At the GGA-PBEsol level, Cd3 S1 Se2 in I4/mmm shows a formation enthalpy of -0.48 eV/atom.
According to HSE06@PBE, B4 N3 P1 in Cm (+1.5% isotropic strain within the (001) plane) has a computed minimum direct energy gap of 3.090 eV.
According to r²SCAN+rVV10, Ba1 O2 S2 Sr1 Zn2 in Amm2 (-2.25% equibiaxial strain in (001), other strain components zero) has an orientationally averaged effective hole mass (harmonic average) of 0.679 m_e.
At the GGA-PBE level, B1 Si2 Ti6 in P-62m shows a formation enthalpy of -0.66 eV/atom.
At the LDA level, Cl1 Hg2 P1 in P3m1 shows an electronic DOS in a window of about ±0.2 eV centered on the Fermi energy of 0.153 states/eV per atom.
As measured, unstrained AgCl (Fm-3m) has a static permittivity of 11.1. At the GGA-PBE level, rocksalt silver(I) chloride (ε_[001] = -0.8%, uniaxial) shows an ε(0) of 15.3.
At the r²SCAN level, Ni1 Si1 V1 in F-43m shows an electronic DOS in a window of about ±0.2 eV centered on the Fermi energy of 1.113 states/eV per atom, a Fermi velocity averaged over the Fermi surface of 1.507 10⁵ m/s, a degree of spin polarisation around E_F of 95.99 % and a largest local magnetic moment (spin contribution) of 0.956 Bohr magnetons.
At the PBE+D3(BJ) level, Re1 Se1 Te1 in P-6m2 shows a net magnetic moment μ of 0.10 μB per atom.
At the SCAN level, Al4 Co1 Ni2 Ti1 in Pmmm (in the unit cell of CoNi2CuAl4) shows a computed band gap E_g of 0.00 eV.
At the PBE+D3(BJ) level, 1T-tin(IV) sulfide (+3% equibiaxial strain in (0001), other strain components zero) shows a total energy per atom referenced to zero strain of 18.70 meV per atom and an avg. in-plane stress (+ = tension) of 4.187 GPa.
At the PET-OMat-S (machine-learned potential) level, C2 Si1 Ta1 in P6_3mc shows an atomic volume of 12.4 Å3/atom.
In experiments on NbAs (tetragonal, I41md), the bulk modulus is 179.6 GPa (powder, 300 K, high-pressure XRD). According to GGA-PBEsol, niobium monoarsenide in I4_1md (in the unit cell of NbP) has a B_0 of 270 GPa.